* rhombohedral MoCo [R-3m, rhombohedral]: PBEsol (remark: not the ground state) density 10.02 g/cm³, mean distance to the nearest neighbour 2.615 Å, lattice constant a 2.642 Å, lattice constant c 12.74 Å, mean distance from the Mo site to its 12 nearest neighbours 2.628 Å
* orthorhombic AsTaO4 [Cmmm, orthorhombic], under 4.5 GPa pressure: GLLB-SC computed band gap 1.61 eV
* SnC [R3m]: vdW-DF-cx computed smallest direct gap 0.654 eV
* monoclinic Pt2SnTaSe8 [P2/m, monoclinic]: vdW-DF-C09 volume 22.9 Å³/atom
* trigonal AlCuPt [P3m1, trigonal]: EAM (force field) (remark: doubtful: it relaxed to a cell whose proportions differ from the given one's by over 8%; without LO-TO splitting) highest zone-center phonon 282 cm-1
* monoclinic InScSi2O7 [C2, monoclinic], under 6 GPa pressure: mBJ hole mass (harmonic mean over directions) 2.598 m_e
* hexagonal ordered Si0.5Sn0.5 [P6_3mc, hexagonal], [1-100] axis strained by +2%, remaining dimensions unchanged: PBEsol lowest optical phonon at the zone centre (negative if imaginary) 46.02 cm⁻¹
* cubic ordered AgBr0.75Cl0.25 [Pm-3m, cubic]: GFN1-xTB (tight binding) electron effective mass 0.65 m_e
* monoclinic Sn3GeSi2N8 [Pm, monoclinic], ε_biax = +1% in the (100) plane: revPBE+D3(BJ) electron effective mass 0.23 m_e
* monoclinic GeSi2O6 [C2, monoclinic], ε_biax = +3% in the (001) plane: PBE (remark: doubtful) hole mass (harmonic mean over directions) 3.207 m_e
* tetragonal TiBrCl [P4/nmm, tetragonal]: PBEsol largest spin moment on one atom 1.622 μB
* novgorodovaite (CaCH2O3Cl), ε_biax = -2% in the (001) plane: r²SCAN computed band gap 3.92 eV
* tetragonal SnZrBa2O6 [P4/mmm, tetragonal]: MACE-MPA-0+D3(BJ) (machine-learned potential) lowest optical phonon at the zone centre (negative if imaginary) 83.41 cm⁻¹
* trigonal MoW3SSe7 [P3m1, trigonal], ε_biax = -1% in the (0001) plane: PBE0@PBE computed band gap 1.97 eV
* PbAs2S4 [Pnma], -0.75% biaxial strain in the (010) plane: PBEsol0 computed smallest direct gap 2.175 eV
* tetragonal FeMoB2 [I4_1md, tetragonal]: PBE volume 9.4 Å³/atom
* AlN [Fm-3m]: PBE+D4 volume 8.2 Å³/atom [expt.: AlN (P63mc): volume = 10.43 Å³/atom (diffraction)]
* trigonal ordered CdSe0.75Te0.25 [P3m1, trigonal], [0001] axis strained by +3%, remaining dimensions unchanged: HSE06 computed band gap 0.81 eV
* Sr4Co6SO16 [Fmm2]: PBE+U magnetic moment 0.00 μB/atom
* tetragonal ordered Ta0.5Nb0.5Se4 [P422, tetragonal]: PBEsol volume 22.0 Å³/atom
* ZrOHCl [Pmm2], -0.8% biaxial strain in the (001) plane: CHGNet 0.3.0 (machine-learned potential) (remark: doubtful: it relaxed to a cell whose proportions differ from the given one's by over 8%) volume 13.8 Å³/atom
* V3O2F4 [Pmn21], on the lattice of Mn3O2F4: RPBE magnetic moment 0.78 μB/atom
* orthorhombic Mg3PAs [Cmme, orthorhombic]: PBEsol electron effective mass 0.28 m_e
* tetragonal TaO2H [P4/mmm, tetragonal], in the unit cell of TaO2F: SCAN computed band gap 1.93 eV
* tetragonal GdOBr [P4/nmm, tetragonal], ε_biax = -1% in the (001) plane: SevenNet-l3i5+D3(BJ) (machine-learned potential) energy relative to the unstrained cell 1.272 meV/atom, mean in-plane stress, positive in tension -1.050 GPa
* orthorhombic TiSi2O6 [C222, orthorhombic], under 2 GPa pressure: PBEsol longest distance from Si to its first shell of neighbours 1.622 Å, change in volume -1.787 %
* InAl5N6 [Cm], -0.5% uniaxial strain along [100]: PET-OMAD-S (machine-learned potential) energy relative to the unstrained cell 0.230 meV/atom, uniaxial stress, positive in tension -1.310 GPa
* InN [F-43m], -4.5% biaxial strain in the (001) plane: r²SCAN energy relative to the unstrained cell 31.37 meV/atom, mean in-plane stress, positive in tension -7.417 GPa
* rhombohedral SnCd2SiO6 [R3, rhombohedral], -3.6% biaxial strain parallel to (10-10), zero out-of-plane strain: HSE06@PBE computed smallest direct gap 3.812 eV
* hexagonal BiHf6Sb [P-6m2, hexagonal]: SevenNet-l3i5 (machine-learned potential) elastic constant C44 12.18 GPa
* MnI2, sheet: PBE lowest optical phonon at the zone centre (negative if imaginary) 56.32 cm⁻¹
* rhombohedral AlGa2InO6 [R3, rhombohedral], ε_biax = +0.5% in the (0001) plane: PBE+D3(BJ) computed band gap 2.37 eV